First-principles data

compound, space group, system, experimental value, method, remark, ω_max(Γ) [cm⁻¹]
white tin (tin), -, +0.8% biaxial strain in the (100) plane, "Sn (β-Sn, I41/amd): highest zone-centre phonon = 126.6 cm⁻¹ (Γ5 mode, zero-pressure value of fit to pressure data, Raman spectroscopy)", r2SCAN, without LO-TO splitting, 126
CdMg3ZnS2Te3, Cm, -2.4% biaxial strain in the (001) plane, -, PBEsol, without LO-TO splitting, 354
Li2BaCaAs2, P-3m1, -, -, MACE-MPA-0 (machine-learned potential), without LO-TO splitting, 364
WPt2, Immm, at 8 GPa, -, HSE06, without LO-TO splitting, 203
Li4HF3, Pm-3m, +1.5% shear strain between [110] and [001], -, PBEsol, without LO-TO splitting, 947
stannite Ag2CdSnSe4, -, +4.5% biaxial strain in the (110) plane, -, PET-OMat-S (machine-learned potential), without LO-TO splitting, 201
In3AlAs3Sb, R3m, -, -, MACE-MPA-0 (machine-learned potential), without LO-TO splitting, 285
CaVO2H, P4/mmm, -, -, HSE06, not the ground state; doubtful; without LO-TO splitting, 1690
TaNbAsP, Pc, +1% biaxial strain in the (010) plane, -, SOGGA, without LO-TO splitting, 378
L12 TiCo3, Pm-3m, -1.2% biaxial strain in the (110) plane, -, MEAM (force field), without LO-TO splitting, 294
InTaSe4, P2/c, -, -, SevenNet-l3i5 (machine-learned potential), without LO-TO splitting, 220
MgSnF6, P312, -, -, PBEsol, without LO-TO splitting, 583
Tl2SnTe, I-42d, -, -, r2SCAN, without LO-TO splitting, 160
Sr3SSe2, Immm, -, -, PET-OMAD-S (machine-learned potential), without LO-TO splitting, 202
BiTeF, P3m1, "+1.6% uniaxial strain along [11-20], other dimensions held", -, LDA, doubtful: it relaxed to a cell whose proportions differ from the given one's by over 8%; without LO-TO splitting, 187
GaBiO4, Cmmm, -, -, HISS, without LO-TO splitting, 779
Cs3RbTe2, P-4m2, -0.75% biaxial strain in the (001) plane, -, r²SCAN+D3(BJ), without LO-TO splitting, 84
Ni2Cd3, P-3m1, on the lattice of Pd2Cd3, -, HSE06, without LO-TO splitting, 150
La2Pd2GeAs, P-6m2, at 2 GPa, -, HSE06, without LO-TO splitting, 213
GeSi6C, R3m, -, -, PBEsol, without LO-TO splitting, 734
KMgPCl6, P312, +2.4% biaxial strain in the (10-10) plane, -, r2SCAN, without LO-TO splitting, 368
AlIn3P4, P-43m, -1% uniaxial strain along [111], -, r2SCAN, without LO-TO splitting, 401
Fr2NbSeI5, I4mm, -, -, PET-MAD-S 1.6 (machine-learned potential), without LO-TO splitting, 345
Heusler Co2MnGa, Fm-3m, "+1.6% uniaxial strain along [110], other dimensions held", "Co2MnGa (Fm-3m): highest zone-centre phonon = 260 cm⁻¹ (film, room-temperature infrared reflectance and transmittance)", PBEsol, without LO-TO splitting, 270
Ni2CuAl3, P-3m1, on the lattice of Pd2CuAl3, -, HSE06, without LO-TO splitting, 267
RhAg4, I4/m, -, -, PBEsol, without LO-TO splitting, 181
Ba3Sc2Cu2O5S2, I4/mmm, -0.75% uniaxial strain along [001], -, PBEsol, without LO-TO splitting, 714
V2WRh, P4/mmm, -, -, PBEsol, without LO-TO splitting, 291
CoPtW2P4, P-3m1, -, -, PBEsol, without LO-TO splitting, 403
NaInP2Se3S3, P1, on the lattice of NaAlP2Se3S3, -, r²SCAN+D3(BJ), without LO-TO splitting, 575
Au2In2Sb, P-3m1, "-4.5% uniaxial strain along [11-20], other dimensions held", -, PET-OMAD-S (machine-learned potential), without LO-TO splitting, 156
HfNb2Mo, P4/mmm, +3% shear strain between [001] and [100], -, r2SCAN, without LO-TO splitting, 223